According to r2SCAN meta-GGA, δ-LiAlO2 has an energy of formation of -2.95 eV per atom. Experiment gives LiAlO2 (P41212) a formation enthalpy of -1190 kJ/mol (298 K, Kubaschewski's thermochemical tables).
At the r2SCAN meta-GGA level, TaMoS4 (Pmma) shows an energy of formation of -1.08 eV per atom.
At the r2SCAN+rVV10 level, half-Heusler ZrRhBi shows an energy of formation of -0.84 eV per atom.
According to r2SCAN+rVV10, ScZr2Po3Te3 (P-31m) has an energy of formation of -0.95 eV per atom.
At the r2SCAN+rVV10 level, SrS2 (I4/mcm) shows an energy of formation of -1.66 eV per atom.
At the r2SCAN meta-GGA level, Ba2TeO5 (Pnma) (no spin) shows an energy of formation of -2.31 eV per atom.
At the r2SCAN+rVV10 level, ZnInAlSe4 (I-4) shows an energy of formation of -0.85 eV per atom.
At the r2SCAN meta-GGA level, Hf2GaN (P63/mmc) shows an energy of formation of -1.22 eV per atom.
At the r2SCAN+rVV10 level, Sc2CCl2 (R-3m) shows an energy of formation of -1.88 eV per atom.
According to r2SCAN meta-GGA, BaAgSb (P63/mmc) has an energy of formation of -0.93 eV per atom.
At the r2SCAN meta-GGA level, ThTc2B2 (Fddd) shows an energy of formation of -0.41 eV per atom.
According to r2SCAN meta-GGA, r-TiAl2 has an energy of formation of -0.47 eV per atom.
According to r2SCAN+rVV10, RaMg2Bi2 (P-3m1) has an energy of formation of -0.74 eV per atom.
According to r2SCAN meta-GGA, NaGa2F7 (Imma) has an energy of formation of -2.93 eV per atom.
At the r2SCAN+rVV10 level, BaPdAl (P4/nmm) shows an energy of formation of -0.59 eV per atom.
According to r2SCAN+rVV10, Cs5TeCl4 (I4/m) has an energy of formation of -2.05 eV per atom.